DFT results

AlInN5Sc3 (space group R3m, rhombohedral), (0001) in-plane biaxial strain of +1%
functional: r2SCAN
volume: 11.3 Å³/atom

Ba3Br4O2Sr (space group Cm, monoclinic), fixed Ba3SrO2I4 cell
functional: PBE
remark: doubtful
hole mass (harmonic mean over directions): 5.001 m_e

2H-tungsten diselenide, -3% biaxial strain parallel to (0001), zero out-of-plane strain
functional: PBE+D3(BJ)
mean distance to the nearest neighbour: 2.518 Å
shortest distance from Se to its first shell of neighbours: 2.518 Å
longest distance from Se to its first shell of neighbours: 2.518 Å

Al2PSb (space group P-4m2, tetragonal), [100] axis strained uniaxially by +1.2%
functional: PBE
energy relative to the unstrained cell: 1.016 meV/atom
uniaxial stress, positive in tension: 1.132 GPa

AuInO2 (space group R-3m, rhombohedral)
functional: r²SCAN+rVV10
volume: 14.7 Å³/atom

1T-SSeSn, P3m1 configuration, 50% heteroatomic pairs
functional: PBEsol+D3(BJ)
theoretical band gap: 0.66 eV
experimental value: SSeSn (alloy, P-3m1): band gap 1.59 eV (nanostructure, diffuse reflectance)

Ta6CN2 (space group P312)
functional: LDA
density of states within about 0.2 eV of the Fermi level: 0.290 states/eV per atom

Cl3P3Sr2Zr2 (space group Amm2, orthorhombic)
functional: PBE
volume: 25.1 Å³/atom

In2GaP3 (space group Imm2), -0.8% uniaxial strain along [001]
functional: PBEsol
remark: without LO-TO splitting
top optical phonon: 362 cm-1

gallium telluride, 2D slab, fixed GaSe cell
functional: r2SCAN
electron affinity: 3.47 eV

PbSrSn2O6 (space group I-42m)
functional: PBE
density: 7.540 g/cm³
mean distance to the nearest neighbour: 2.193 Å
lattice constant a: 5.750 Å
lattice constant c: 8.369 Å
mean distance from the Pb site to its 12 nearest neighbours: 2.916 Å

Mo3S8W (space group Imm2, orthorhombic), uniaxial [001] strain of -3%, laterally clamped
functional: r²SCAN+D3(BJ)
theoretical band gap: 1.04 eV

Ge2O8SiSn (space group P-1, triclinic), (001) in-plane biaxial strain of +2%
functional: CHGNet 0.3.0 (machine-learned potential)
volume: 10.2 Å³/atom

BeAl (space group P-6m2)
functional: LDA
volume: 12.4 Å³/atom

BiO3Ru (space group R3c, rhombohedral)
functional: CHGNet 0.3.0 (machine-learned potential)
remark: doubtful: it relaxed to a cell whose proportions differ from the given one's by over 8%
elastic constant C44: 31.37 GPa
Poisson's ratio (Hill average): 0.412
longitudinal speed of sound in a polycrystal: 4.133 km/s
transverse speed of sound in a polycrystal: 1.597 km/s
elastic Debye temperature: 230.3 K

Al3Zn2 (space group C2/m, monoclinic)
functional: PBEsol
shortest distance from Al to its first shell of neighbours: 2.778 Å
longest distance from Al to its first shell of neighbours: 2.839 Å

Li2PbGeS4 (space group P-421m)
functional: r2SCAN
energy of formation: -0.68 eV/atom

La3NbO7 (space group Cmcm), -3.6% biaxial strain in the (001) plane, other dimensions held
functional: PBEsol
theoretical smallest direct gap: 2.778 eV

PbS2Zn (space group P-6m2, hexagonal)
functional: LDA
remark: doubtful: it includes the strain energy of another functional's geometry
energy of formation: -0.46 eV/atom

antimony telluride (space group R-3m, rhombohedral)
functional: PBEsol+D3(BJ)
volume: 29.7 Å³/atom
experimental value: volume 31.24 Å³/atom (diffraction)

Be3O4Zn (space group Pm, monoclinic)
functional: HSE06@PBE
theoretical band gap: 5.70 eV

Ag2AuCl3 (space group P-3m1), on the lattice of Ag2AuBr3
functional: PBEsol
theoretical band gap: 0.00 eV

ISbSn2 (space group P-6m2, hexagonal)
functional: r2SCAN
volume: 34.3 Å³/atom

SrZnSe2 (space group P3m1), at 0.5 GPa
functional: HSE06@PBE
theoretical band gap: 1.79 eV

aluminum nitride, (10-10) in-plane biaxial strain of -1%
functional: MACE-MPA-0 (machine-learned potential)
volume: 10.5 Å³/atom
experimental value: unstrained AlN (P63mc): volume 10.43 Å³/atom (diffraction)

gray arsenic, [1-100] axis strained uniaxially by -1.2%
functional: SevenNet-l3i5+D3(BJ) (machine-learned potential)
volume: 21.3 Å³/atom
experimental value: unstrained As (R-3m): volume 21.52 Å³/atom (299 K, diffraction)

platinum diselenide, 2D slab, biaxially strained in plane by -0.75%
functional: PBEsol+SOC
energy relative to the unstrained cell: 1.542 meV/atom
mean in-plane stress, positive in tension: -0.755 N/m

simple cubic antimony
functional: PW91
volume: 30.9 Å³/atom
experimental value: volume 31.55 Å³/atom (diffraction)

Ge5Si3Sn2 (space group Imm2, orthorhombic), uniaxial [010] strain of +3%, laterally clamped
functional: r2SCAN
energy relative to the unstrained cell: 9.006 meV/atom
uniaxial stress, positive in tension: 4.068 GPa

O6Sn5Zn, 2D slab
functional: PBEsol
remark: doubtful
electron affinity: 2.52 eV

B2InN3 (space group Amm2, orthorhombic)
functional: revPBE
remark: doubtful: it includes the strain energy of another functional's geometry
energy of formation: -0.29 eV/atom

Li4AgI5 (space group I4/mmm)
functional: PBE
volume: 27.9 Å³/atom